[PBEsol] CuAg7 (I4/mmm): volume = 16.1 Å³/atom
[LDA] C₇H₄Cl₂O (P2₁, monoclinic), P = 2 GPa: volume = 10.2 Å³/atom; vs experiment: C7H4Cl2O (P21) at ambient pressure: volume 12.56 Å³/atom (120 K, diffraction)
[r²SCAN] BaCa₃Zn₂N₂As₂ (Pm, monoclinic): volume = 21.4 Å³/atom
[rVV10] NiOF₃ (C2/m, monoclinic), under uniaxial strain of -2.4% in the [010] direction: volume = 12.1 Å³/atom
[EAM (force field)] NiCu₁₀Al₃ (P3m1, trigonal), P = 12 GPa: volume = 11.4 Å³/atom
[PBEsol] NbW2CoAl2 (Pmma): volume = 14.5 Å³/atom
[r²SCAN] PtCuAl (Imma): volume = 13.4 Å³/atom
[PET-OMat-S (machine-learned potential)] Hf₂Cu₂GeSiSb₂ (P-4m2, tetragonal): volume = 18.4 Å³/atom